Calculated properties

| Crystal | Space group | Case | Method | Remark | Result | lab value |
|---|---|---|---|---|---|---|
| Co₂La₂Si | R3̄m, #166 | - | r²SCAN | - | a-axis lattice constant 3.930 Å; c 26.18 Å; D_calc 6.026 g/cm3; average nearest-neighbor distance ⟨d_NN⟩ 2.552 Å | - |
| Ga₉Mn₃Y | C2/m, #12 | ε_[001] = +1.5%, uniaxial | PBEsol | - | a-axis lattice constant 5.079 Å; cell length b 12.40 Å; c 6.721 Å; D_calc 7.454 g/cm3; average nearest-neighbor distance ⟨d_NN⟩ 2.558 Å; d_min(Mn–first shell) 2.486 Å | - |
| Al₃Co₄Si | R3, #146 | - | r²SCAN | - | a-axis lattice constant 6.413 Å; c 7.699 Å; D_calc 6.264 g/cm3; average nearest-neighbor distance ⟨d_NN⟩ 2.313 Å; d_min(Al–first shell) 2.353 Å; maximum first-shell bond length around aluminum 2.815 Å | - |
| B₄Fe₄PdPt | P4/m, #83 | ferromagnetic configuration | PBEsol | - | a-axis lattice constant 5.587 Å; c 3.018 Å; D_calc 10.01 g/cm3; average nearest-neighbor distance ⟨d_NN⟩ 2.035 Å | - |
| Fe₈Ge₃SiZr₂ | Amm2, #38 | spin polarisation off | r²SCAN | - | a-axis lattice constant 3.670 Å; cell length b 9.852 Å; c 9.902 Å; D_calc 8.119 g/cm3; average nearest-neighbor distance ⟨d_NN⟩ 2.373 Å | - |
| AsCaGa₂O₇P | R3, #146 | - | HSE06 | - | a-axis lattice constant 5.119 Å; c 23.96 Å; D_calc 3.641 g/cm3; average nearest-neighbor distance ⟨d_NN⟩ 1.777 Å | - |
| BInP₂ | P3m1, #156 | - | r²SCAN | - | a-axis lattice constant 3.646 Å; c 12.61 Å; D_calc 4.291 g/cm3; average nearest-neighbor distance ⟨d_NN⟩ 2.171 Å; d_min(P–first shell) 1.954 Å; maximum first-shell bond length around phosphorus 2.469 Å | - |
| BCo₂Fe | Pnma, #62 | - | r²SCAN | - | a-axis lattice constant 5.263 Å; cell length b 6.516 Å; c 4.441 Å; D_calc 8.048 g/cm3; average nearest-neighbor distance ⟨d_NN⟩ 2.055 Å; d_min(Fe–first shell) 2.140 Å | - |
| CCl2F3I | Cmce | +2.4% uniaxial strain along [001] | r2SCAN+D3(BJ) | - | a-axis lattice constant 6.851 Å; cell length b 7.956 Å; c 21.85 Å; D_calc 2.976 g/cm3; average nearest-neighbor distance ⟨d_NN⟩ 1.782 Å; d_min(F–first shell) 1.311 Å | - |
| Ca₂Cu₆P₅ | I4/mmm, #139 | -2.4% equibiaxial strain in (001) | r²SCAN | - | a-axis lattice constant 3.895 Å; c 25.00 Å; D_calc 5.396 g/cm3; average nearest-neighbor distance ⟨d_NN⟩ 2.418 Å; d_min(P–first shell) 2.255 Å; maximum first-shell bond length around phosphorus 2.368 Å | unstrained Ca2Cu6P5 (I4/mmm): a = 4.015, c = 24.657 Å |
| Co₁₂TaTi₃ | Immm, #71 | under an applied pressure of 4.5 GPa | r²SCAN | doubtful | a-axis lattice constant 4.957 Å; cell length b 7.595 Å; c 9.920 Å; D_calc 9.176 g/cm3; average nearest-neighbor distance ⟨d_NN⟩ 2.465 Å; d_min(Ti–first shell) 2.458 Å | - |
| Cd₂GeLa₂ | Cmcm, #63 | ε_[100] = -0.75%, uniaxial | r²SCAN | - | a-axis lattice constant 4.268 Å; cell length b 28.58 Å; c 4.645 Å; D_calc 6.742 g/cm3; average nearest-neighbor distance ⟨d_NN⟩ 2.957 Å; d_min(Cd–first shell) 2.724 Å | - |
| Au₂In₂Sb | P3m1, #156 | - | r²SCAN | - | a-axis lattice constant 4.469 Å; c 7.089 Å; D_calc 10.09 g/cm3; average nearest-neighbor distance ⟨d_NN⟩ 2.835 Å; d_min(Au–first shell) 2.735 Å; maximum first-shell bond length around gold 2.958 Å | - |
| NiRu₅W₂ | Amm2, #38 | +1% equibiaxial strain in (001) | r²SCAN | - | a-axis lattice constant 4.342 Å; cell length b 5.497 Å; c 9.283 Å; D_calc 13.97 g/cm3; average nearest-neighbor distance ⟨d_NN⟩ 2.660 Å; d_min(Ni–first shell) 2.649 Å | - |
| O₄STe | C2/c, #15 | - | HSE06+D3 | - | a-axis lattice constant 7.870 Å; cell length b 12.61 Å; c 5.223 Å; D_calc 3.078 g/cm3; average nearest-neighbor distance ⟨d_NN⟩ 1.661 Å; conventional unit cell angle β 111.4 ° | - |
| CuGeLa | P6₃/mmc, #194 | - | r²SCAN | - | a-axis lattice constant 4.306 Å; c 8.220 Å; D_calc 6.922 g/cm3; average nearest-neighbor distance ⟨d_NN⟩ 2.732 Å | - |
| Hf2Zr2CN3 | P3m1 | at 4.5 GPa | r²SCAN | - | a-axis lattice constant 3.166 Å; c 10.92 Å; D_calc 10.40 g/cm3; average nearest-neighbor distance ⟨d_NN⟩ 2.259 Å; d_min(Zr–first shell) 2.263 Å; maximum first-shell bond length around zirconium 2.333 Å | - |
| KMnCl3 | Pm-3m | at 4 GPa | HSE06 | - | a-axis lattice constant 4.884 Å; D_calc 2.857 g/cm3; average nearest-neighbor distance ⟨d_NN⟩ 2.644 Å; d_min(Cl–first shell) 2.442 Å; maximum first-shell bond length around chlorine 2.442 Å; volumetric change -9.034 % | KMnCl3 (tetragonal perovskite) at ambient pressure: density = 2.67 g/cm³ (flotation in toluene) |
| RbZnCoH6 | P312 | - | PBEsol | - | a-axis lattice constant 4.415 Å; c 5.915 Å; D_calc 3.590 g/cm3; average nearest-neighbor distance ⟨d_NN⟩ 1.686 Å | - |
| lanthanum vanadate | I4₁/a, #88 | - | r²SCAN | - | a-axis lattice constant 5.203 Å; c 11.93 Å; D_calc 5.221 g/cm3; average nearest-neighbor distance ⟨d_NN⟩ 1.855 Å | - |
| cesium uranyl bromide | C2/m, #12 | - | PBEsol | - | a-axis lattice constant 12.25 Å; cell length b 7.966 Å; c 6.074 Å; D_calc 4.916 g/cm3; average nearest-neighbor distance ⟨d_NN⟩ 2.571 Å; conventional unit cell angle β 102.9 ° | - |
| Hf₄N₃ | C2/m, #12 | -3% equibiaxial strain in (001) | r²SCAN | - | a-axis lattice constant 10.34 Å; cell length b 3.107 Å; c 5.639 Å; D_calc 14.08 g/cm3; average nearest-neighbor distance ⟨d_NN⟩ 2.204 Å; d_min(N–first shell) 2.198 Å | - |
| high-temperature La₂O₆W | - | -0.75% equibiaxial strain in (001) | r²SCAN | - | a-axis lattice constant 16.45 Å; cell length b 8.822 Å; c 5.568 Å; D_calc 6.873 g/cm3; average nearest-neighbor distance ⟨d_NN⟩ 2.021 Å; d_min(O–first shell) 1.771 Å | La2O6W (Pmn21): a = 16.555, b = 8.886, c = 5.521 Å (298 K, diffraction, on the paper's own axes) |
| CuGa₂In₂O₈Zn | Pm, #6 | ε_[010] = -2%, uniaxial | r²SCAN | - | a-axis lattice constant 5.882 Å; cell length b 3.296 Å; c 8.626 Å; D_calc 6.391 g/cm3; average nearest-neighbor distance ⟨d_NN⟩ 1.972 Å; d_min(O–first shell) 1.913 Å | - |